{"compound": "La-Lu-Co-Sn compound LaLu3Co2Sn5", "space_group": "#8", "method": "HSE06", "calculated energy gap [eV]": 0.00}
{"compound": "AgAuCu4I4Br4", "space_group": "#44", "method": "BLYP", "calculated energy gap [eV]": 0.00}
{"compound": "HfMo3S4Te2Se2", "space_group": "Cm", "method": "MS1", "calculated energy gap [eV]": 0.00}
{"compound": "SbS2", "space_group": "#12", "method": "HSEsol", "calculated energy gap [eV]": 1.39}
{"compound": "Sc-Ag-Zn compound Sc4AgZn5", "space_group": "#123", "system": "(110) face, 9.3 Å film", "method": "HSE06", "calculated energy gap [eV]": 0.00}
{"compound": "nickel copper antimonide NiCuSb2", "space_group": "#164", "system": "(11-20) face, 4.0 Å film", "method": "PBEsol", "calculated energy gap [eV]": 0.00}
{"compound": "iridium silicide Ir2Si", "space_group": "#62", "system": "(100) face, 5.3 Å film", "method": "r²SCAN+SOC", "calculated energy gap [eV]": 0.00}
{"compound": "rubidium lithium rhodium hydride Rb2LiRhH6", "space_group": "#164", "system": "(11-20) face, 11.8 Å film", "method": "r2SCAN", "calculated energy gap [eV]": 3.12}
{"compound": "Ga4Al2AsSb5", "space_group": "#5", "system": "(100) face, 6.4 Å film", "method": "LDA", "calculated energy gap [eV]": 0.16}
{"compound": "Mg-Y-Au-Cu compound Mg3Y3AuCu2", "space_group": "#189", "system": "(10-10) face, 19.2 Å film", "method": "HSE06", "calculated energy gap [eV]": 0.00}
{"compound": "corundum-type V2O3", "space_group": "R-3c", "system": "(10-11) surface, 7.9 Å film", "method": "HSE06", "remark": "doubtful", "calculated energy gap [eV]": 0.52, "lab value": "bulk V2O3 (monoclinic, antiferromagnetic insulator, C2/c): band gap = 0.75 eV (single crystal, optical conductivity)"}
{"compound": "manganese zirconium sulfide Mn2Zr3S8", "space_group": "#12", "method": "HSE06", "calculated energy gap [eV]": 1.25}
{"compound": "Ti-Mo-Cu compound Ti6MoCu", "space_group": "#139", "system": "(100) face, 8.6 Å film", "method": "r2SCAN", "calculated energy gap [eV]": 0.00}
{"compound": "MgZnCd3STe4", "space_group": "#9", "method": "vdW-DF2", "calculated energy gap [eV]": 0.60}
{"compound": "NaHgPS4", "space_group": "I-4", "system": "(100) surface, 15.9 Å film", "method": "PBEsol", "remark": "doubtful: the cells may differ in a second way, such as a distortion that only some of them made, so their differences needn't come from the stated change", "calculated energy gap [eV]": 2.22}
{"compound": "Nb-Ir compound NbIr", "space_group": "#11", "system": "(001) face, 9.8 Å film", "method": "PBEsol+DMFT", "calculated energy gap [eV]": 0.00, "lab value": "bulk NbIr (phase not stated): band gap = 0 eV (a metal, no gap)"}
{"compound": "Nb-Co compound NbCo5", "space_group": "#65", "system": "(100) face, 3.6 Å film", "method": "HSE06", "calculated energy gap [eV]": 0.00}
{"compound": "Ni5Al", "space_group": "Pmmn", "system": "(010) surface, 11.1 Å film", "method": "HSEsol", "calculated energy gap [eV]": 0.00}
{"compound": "MgZn2-type ScTc2", "system": "(10-10) face, 9.0 Å film", "method": "HSE06", "calculated energy gap [eV]": 0.00, "lab value": "bulk ScTc2 (P63/mmc): band gap = 0 eV (a metal, no gap)"}
{"compound": "BaYNO", "space_group": "#29", "system": "(100) face, 10.7 Å film", "method": "HSE06", "calculated energy gap [eV]": 1.90}
{"compound": "Ca-La-Pt-In compound CaLaPt4In2", "space_group": "#187", "system": "(11-20) face, 6.9 Å film", "method": "HISS", "calculated energy gap [eV]": 0.00}
{"compound": "AgCu3", "space_group": "P4/mmm", "system": "(110) surface, 9.5 Å film", "method": "BEEF-vdW", "calculated energy gap [eV]": 0.00}
{"compound": "WSTe", "space_group": "R3m", "method": "PBEsol+D3(BJ)+SOC", "calculated energy gap [eV]": 0.00}
{"compound": "Y3CBi", "space_group": "#194", "method": "r²SCAN+SOC", "calculated energy gap [eV]": 0.00}
{"compound": "AuSnSbTe3", "space_group": "#11", "system": "(010) face, 4.3 Å film", "method": "HISS", "calculated energy gap [eV]": 1.37}
{"compound": "Sr3BeN2O", "space_group": "#123", "system": "(110) face, 13.2 Å film", "method": "r2SCAN", "calculated energy gap [eV]": 1.29}
{"compound": "manganese tetraboride", "space_group": "#58", "method": "HISS", "calculated energy gap [eV]": 0.00}
{"compound": "YBiSe", "space_group": "P4/nmm", "system": "(100) surface, 10.6 Å film", "method": "r2SCAN", "calculated energy gap [eV]": 0.00}
{"compound": "Cd4ZnS4Te", "space_group": "#160", "method": "HSE06", "calculated energy gap [eV]": 0.56}
{"compound": "Mo2Si3C5", "space_group": "#44", "system": "(010) face, 15.3 Å film", "method": "r2SCAN", "calculated energy gap [eV]": 0.00}
{"compound": "K-Ba-Bi compound KBaBi", "system": "(11-20)-cut slab, about 12 Å thick, with Au for the outermost K", "method": "N12-SX", "calculated energy gap [eV]": 0.00}
{"compound": "Na2CdSTe", "space_group": "P3m1", "system": "(11-20) surface, 11.4 Å film", "method": "HSE06", "calculated energy gap [eV]": 2.47}